Within PBEsol, cesium hexafluoroplatinate(IV) (space group P-3m1) is found to have a calculated electronic band gap of 2.7 eV.

Within HISS, Ag7In3 (space group C2/m) is found to have a calculated electronic band gap of 0.0 eV.

Within GW (G0W0 from HSE06), CsTlO2 (space group C2/m) is found to have a calculated electronic band gap of 2.4 eV.

Sc3CuAg2Se6 (space group P-31m) was studied in mBJ, where its calculated electronic band gap equals 1.0 eV.

Within HISS+SOC, the (010) facet of Pb4SnS4Se (space group Imm2) (11.8 Å film) is found to have a calculated electronic band gap of 1.5 eV.

Within HISS, MgHg2ZnTe4 (space group P-4m2) is found to have a calculated electronic band gap of 1.4 eV.

Within PBEsol+DMFT, TaMn4Cd (space group F-43m) is found to have a calculated electronic band gap of 0.0 eV.

The (100) surface of PdIn2 (space group I4/mcm) (9.8 Å film) was studied in HSE06, where its calculated electronic band gap equals 0.0 eV.

Within PBEsol, SrIrGaO6 (space group P312) is found to have a calculated electronic band gap of 0.0 eV.

Hf3ZnO (space group Cmcm) was studied in vdW-DF3-opt1, where its calculated electronic band gap equals 0.0 eV.

Within HSE06, the (110) facet of Sc3Si (space group Pnma) (8.2 Å film) is found to have a calculated electronic band gap of 0.0 eV.

Within r2SCAN, the (10-11) facet of Ti2Cr2C3 (space group R-3m) (12.7 Å film) is found to have a calculated electronic band gap of 0.0 eV.

Within HSE06, the (100) facet of KCd2F5 (space group Immm) (5.2 Å film) is found to have a calculated electronic band gap of 4.8 eV.

BaFe2Se4 (space group I4/m) was studied in WC (remark: not the ground state; doubtful), where its calculated electronic band gap equals 0.0 eV.

Within LDA, the (0001) facet of bcc vanadium (10.6 Å film) is found to have a calculated electronic band gap of 0.0 eV. In the lab, bulk V (Im-3m) shows a band gap of 0 eV (a metal, no gap).

The (010) facet of AuAsTe (space group P-1) (10.7 Å film) was studied in HSE06, where its calculated electronic band gap equals 0.0 eV.

Within LDA, a thin (10-10)-oriented layer of ScAuSn (about 8 Å thick (on the ordered crystal's own axes), with Ag for the outermost Au) is found to have a calculated electronic band gap of 0.0 eV.

Within MS1, the (001) facet of BaAgVTe3 (space group P21/m) (9.5 Å film) (remark: doubtful: so small a gap may close between the k-points) is found to have a calculated electronic band gap of 0.1 eV.

Within optB88-vdW, Y3RhIn2Al3 (space group P-62m) is found to have a calculated electronic band gap of 0.0 eV.

K2NaSbO4 (space group I-4) was studied in HSE06, where its calculated electronic band gap equals 4.5 eV.

Within HSE03+SOC, an atomically thin sheet of ZrSe2I2 (space group C2/m) (2 layers) is found to have a calculated electronic band gap of 1.8 eV.

Within HISS, BaMnRhP2 (space group I-4m2) is found to have a calculated electronic band gap of 0.0 eV.

Within PBEsol, the (100) surface of RhNi (space group I41/amd) (5.4 Å film) is found to have a calculated electronic band gap of 0.0 eV.

The (001) surface of Sr2TcO4 (space group I4/mmm) (12.8 Å film) was studied in PBEsol, where its calculated electronic band gap equals 0.0 eV.